Within PBEsol, FeB (Cmcm) is found to have an average DOS within approximately ±0.4 eV of the Fermi level of 0.784 states/eV per atom, a spin polarisation near the Fermi level of -51.65 % and a largest local spin magnetic moment μ_spin of 1.175 Bohr magnetons. Experimentally, FeB (Pnma) has an ordered moment of 1.1 μB (for Fe, 4 K, magnetisation).

Sc substituting for Nb (site 1 of 5) in TiNb10 (C2/m) (1 in 30) was studied in r2SCAN+rVV10, where its ΔE_sub equals 0.55 eV.

Within PET-OMAD-S (machine-learned potential), Mg at the Zn position (Mg(Zn)) (11-fold site) in intermetallic LaPt4Zn6 (P-6m2) (1 in every 18 substituted) is found to have a ΔE_sub of -0.43 eV.

A (010) slab of NbVSb4 (niobium vanadium antimonide) (Cm) (7.2-Å-thick slab) was studied in vdW-DF2, where its electron work function equals 4.42 eV.

intermetallic BaPtMnGa (Cm) was studied in HSE06, where its magnetic moment per atom equals 1.01 μB per atom.

Within r2SCAN, the intermetallic Mo3Cr (110) surface (P4/mmm) (4.3-Å-thick slab) is found to have a mean distance to the closest neighbouring atom of 2.440 angstrom, a film thickness measured between the outermost atomic centers of 2.020 angstrom and a min. internuclear distance of 2.399 angstrom.

the CaYSeS (11-20) surface (R3m) (4.0-Å-thick slab) was studied in r2SCAN, where its average DOS within approximately ±0.2 eV of the Fermi level equals 0.833 states/eV per atom.

Within GAM, Ca2Y4HfTiP8 (C2/m) is found to have an average DOS within approximately ±0.4 eV of the Fermi level of 0.197 states/eV per atom and an energy relative to the composition-weighted average of CaY2HfP4 and CaY2TiP4 in their P2/m forms of 1.228 meV/atom.

the intermetallic Ag6ZnGa5 (010) surface (C2/m) (8.7-Å-thick slab) was studied in PBEsol, where its surface energy σ equals 0.84 J/m².

CaRh3O4 (Pm-3n) was studied in revTPSS, where its average DOS within approximately ±0.4 eV of the Fermi level equals 0.887 states/eV per atom.

Within PBEsol, intermetallic HfIrCoAl (F-43m) is found to have a lowest zone-center optical phonon frequency (negative if imaginary) of 168.0 1/cm.

Within PBEsol, Bi at the Pb position (Bi(Pb)) in MgPbSn2Te4 (magnesium lead tin telluride) (P2/m) (1 in every 4 substituted) (remark: doubtful) is found to have a cell spin magnetic moment of 0.106 Bohr magnetons and a largest local spin magnetic moment μ_spin of 0.029 Bohr magnetons.

Ru substituting for Bi in Bi2O2Te (I4/mmm) (1 in 10) was studied in r2SCAN, where its average DOS within approximately ±0.4 eV of the Fermi level equals 0.140 states/eV per atom, its spin polarisation near the Fermi level equals 50.95 %, its cell spin magnetic moment equals 1 Bohr magnetons and its largest local spin magnetic moment μ_spin equals 1.009 Bohr magnetons.

Within r2SCAN, Cs at the Ba position (Cs(Ba)) in intermetallic BaPtBi (P-6m2) (1 in every 8 substituted) is found to have an average DOS within approximately ±0.4 eV of the Fermi level of 0.587 states/eV per atom.

Within r2SCAN, Co4Fe4PdPt3Ni4 (C2/m) is found to have a magnetic moment per atom of 1.54 μB per atom.

Within PBEsol, the neutral Si self-interstitial (Si(i)) in magnesium orthosilicate (I-42d) (56 atoms per supercell) is found to have a computed largest spacing between adjacent energy levels near the Fermi level of 2.217 eV and a computed gap between the highest occupied and lowest unoccupied levels of 2.217 eV. Experimentally, undoped Mg2SiO4 (forsterite, Pnma) has an optical gap of 7.5 eV (single crystal, onset of absorption, possibly excitonic, band gap may be higher, optical transmission).